DFT results

rSCAN gives a 2D sheet of Sn3S4Se2 an E_vac − E_VBM of 6.58 eV.
DFT (PBEsol) predicts that the (010) face of BaCu2P4 [Fddd] (5.0 Å thick film) has an E_vac − E_VBM of 3.43 eV.
r2SCAN meta-GGA predicts that the (110) surface of Cs4TlCl5 [I4] (22.7 Å film) has an E_vac − E_VBM of 5.16 eV.
GAM predicts that the (010) face of HgZnS2 [Cm] (3.9 Å thick film) has an E_vac − E_VBM of 5.89 eV.
r2SCAN meta-GGA predicts that the (100) face of TiMnO4 [I-4m2] (3.7 Å thick film) has an E_vac − E_VBM of 7.02 eV.
DFT-LDA gives the (10-10) face of In5AlAs6 [P31m] (6.4 Å thick film) an E_vac − E_VBM of 5.42 eV.
TASK gives a 2D sheet of ZrS2I2 [C2/m] (1-layer) an E_vac − E_VBM of 6.40 eV.
DFT-LDA predicts that the (010) face of PbSnSTe [P21/m] (6.5 Å thick film) has an E_vac − E_VBM of 4.82 eV.
optB88-vdW predicts that the (11-20) face of La2Pt2SbP [P3m1] (8.8 Å thick film) has an E_vac − E_VBM of 4.01 eV.
rev-vdW-DF2 predicts that the (101) face of Rb2PdBr4Cl2 [I4/mmm] (5.9 Å thick film) has an E_vac − E_VBM of 6.26 eV.
AM05 gives the (100) face of MgHg4SeTe4 [Imm2] (6.8 Å thick film) an E_vac − E_VBM of 4.96 eV.
N12-SX predicts that the (100) surface of BeAg2SnSe4 [I-4] (8.8 Å film) has an E_vac − E_VBM of 5.21 eV.
HSE06 hybrid DFT predicts that the (100) face of Fr5AuBr4 [I4/mmm] (10.3 Å thick film) has an E_vac − E_VBM of 4.55 eV.
HSE12 predicts that a 2D sheet of Hf2ZrTiSe8 has an E_vac − E_VBM of 6.20 eV.
PBEsol+SOC predicts that the (100) face of Mg3MnO4 [I4/mmm] (4.3 Å thick film) (remark: not the ground state) has an E_vac − E_VBM of 2.66 eV.
N12-SX predicts that the (100) face of NaBeP [P4/nmm] (11.2 Å thick film) has an E_vac − E_VBM of 3.85 eV.
DFT (PBEsol) gives the (010) surface of SrTeF6 [C2/m] (9.5 Å film) an E_vac − E_VBM of 6.43 eV.
HSE06+D3 gives a sheet of CdI2 [P-3m1] (1 layer) an E_vac − E_VBM of 7.01 eV.
HSE06+D3(BJ) gives a 2D sheet of SnAu2F8 [P-1] (2 monolayers) an E_vac − E_VBM of 10.18 eV.
r2SCAN meta-GGA gives the (110) face of RaSrCdSb2 [Cmc21] (9.4 Å thick film) an E_vac − E_VBM of 3.07 eV.
r2SCAN+rVV10 gives a 2D sheet of InSiS3 [C2/m] (2 monolayers) an E_vac − E_VBM of 6.29 eV.
AM05 predicts that the (10-10) face of MgCd2Zn3S6 [P31m] (11.7 Å thick film) has an E_vac − E_VBM of 6.14 eV.
rVV10 gives a 2D sheet of YFBr2 [Immm] (3 monolayers) an E_vac − E_VBM of 7.44 eV.
DFT (PBEsol) predicts that the (001) face of CaScCuSe3 [P21/m] (16.9 Å thick film) has an E_vac − E_VBM of 4.88 eV.
WC gives the (11-20) face of Ga3B2NP4 [R3m] (6.9 Å thick film) an E_vac − E_VBM of 5.25 eV.
r2SCAN meta-GGA predicts that the (010) face of MgAg2SiSSe3 [Cm] (4.1 Å thick film) has an E_vac − E_VBM of 5.78 eV.
optB88-vdW predicts that the (100) face of strontium peroxide [Immm] (10.5 Å thick film) has an E_vac − E_VBM of 3.39 eV.
r2SCAN meta-GGA predicts that the (10-10) surface of MgCd2Se3 [P-3m1] (13.7 Å film) has an E_vac − E_VBM of 6.11 eV.
rSCAN gives the (11-20) surface of KLiPdCl6 [P312] (6.3 Å film) an E_vac − E_VBM of 7.47 eV.
DFT-LDA gives the (11-20) surface of CaAg2Se2 [P-3m1] (8.6 Å film) an E_vac − E_VBM of 4.95 eV.
DFT (PBEsol) predicts that the (010) face of SrCa3Ge2 [Pmc21] (9.0 Å thick film) has an E_vac − E_VBM of 2.47 eV.
As measured, CsPbBr3 (perovskite, Pnma) has an ionisation energy of 5.5 eV (film, ultraviolet photoelectron spectroscopy). DFT (PBEsol) predicts that the (100) face of cesium lead bromide [Cmcm] (8.9 Å thick film) has an E_vac − E_VBM of 5.60 eV.